Calculated properties

With DFT (PBE), we obtain for monoclinic LiLa₂RuO₆ (#14) (+0.75% axial strain in the [010] direction) (remark: not the ground state) a V/N of 13 Å³/atom. When unstrained LiLa2RuO6 (P21/c) is measured, the volume is 12.20 Å³/atom (diffraction). With PET-OMAD-S (machine-learned potential), we obtain for ilmenite NaSbO3 (R-3) (-1.2% biaxial strain in the (0001) plane) a lowest ω_opt(Γ) (< 0 if imaginary) of 145.5 cm-1. Calculations on NiSb3 (Im-3) (on the lattice of RhSb3) with PET-OMat-S (machine-learned potential) yield a lowest ω_opt(Γ) (< 0 if imaginary) of 58.29 cm-1. With revPBE, we obtain for ZnSiBi2 (R3m) a theoretical band gap of 0.0 eV. Calculations on Sb2O5 (P21/c) with PET-OMAD-S (machine-learned potential) yield a V/N of 12 Å³/atom. Measurements on Sb2O5 (C2/c) find a volume of 11.37 Å³/atom (diffraction). With PBE+rVV10L, we obtain for InNaO (P4/mmm) (+2.4% biaxial strain in the (001) plane) a V/N of 18 Å³/atom. Calculations on trigonal Al₂NP (#156) (+2% biaxial strain parallel to (0001), zero out-of-plane strain) with PET-MAD-S 1.6 (machine-learned potential) (remark: without LO-TO splitting) yield a top zone-centre optical mode of 647 cm-1. With r2SCAN meta-GGA, we obtain for tetragonal NbN (niobium(III) nitride) (#109) (remark: without LO-TO splitting) a top zone-centre optical mode of 585 cm-1. With mBJ, we obtain for trigonal HgZn₃S₄ (#156) ((0001) biaxial strain, ε = +0.75%) a harmonic mean of the directional hole effective masses of 0.731 m₀. Calculations on tetragonal PNbS₄ (#82) ((001) biaxial strain, ε = -1%) with DFT (PBE) (remark: without LO-TO splitting) yield a top zone-centre optical mode of 414 cm-1. With DFT (PBE), we obtain for CuPt-ordered In₂AsSb a V/N of 33 Å³/atom. With rVV10, we obtain for Sn3Cd3SeS2Te3 (Cm) a N(E) within ~0.4 eV of EF of 0.154 states/eV per atom. With r2SCAN meta-GGA, we obtain for monoclinic TaVO₅ (#11) (at p = 3 GPa) a V/N of 13 Å³/atom. Measurements on TaVO5 (Pnma) at ambient pressure find a volume of 16.19 Å³/atom (diffraction). Calculations on CO2 (Fd-3m) with MACE-MPA-0+D3(BJ) (machine-learned potential) yield a formation energy from the elements of -0.4 eV atom⁻¹. With r2SCAN+D3(BJ), we obtain for monoclinic W₂Se₃S (#6) a V/N of 20 Å³/atom. With WC, we obtain for zinc blende ZnSe ((001) biaxial strain, ε = +2.4%) a V/N of 23 Å³/atom. As measured, unstrained ZnSe (F-43m) has a volume of 22.55 Å³/atom (diffraction). Calculations on tetragonal Sr₂LaCr₂O₇ (#107) with PBE+U yield a V/N of 13 Å³/atom. With SevenNet-0+D3(BJ) (machine-learned potential), we obtain for trigonal In₂Ga₃AlN₆ (#156) a V/N of 13 Å³/atom. With DFT (PBEsol), we obtain for orthorhombic La₂In₃Sn₂Pb (#47) a density of states at the Fermi energy of 0.590 states/eV per atom. With PBE+D3(BJ), we obtain for orthorhombic AgScOSe (#25) (using the AgAlOSe cell parameters) a mean distance to the closest neighbouring atom of 2.266 angstrom and an average Sc-site bond length (2 nearest neighbors) of 1.864 angstrom. With PET-OMat-S (machine-learned potential), we obtain for cubic FeMn₂Sn (#225) a lowest ω_opt(Γ) (< 0 if imaginary) of 181.8 cm-1. Calculations on trigonal CrNiSe₂ (#164) (-0.8% axial strain in the [11̄00] direction) with DFT (PBEsol) yield a V/N of 15 Å³/atom. With DFT (PBEsol), we obtain for Pd3NiSi4 (R3) a formation energy from the elements of -0.4 eV atom⁻¹. Calculations on antifluorite sodium monosulfide ((001) biaxial strain, ε = -0.8%) with DFT-LDA yield a strain energy per atom of 0.650 meV atom⁻¹ and an avg. in-plane stress (+ = tension) of -0.558 GPa.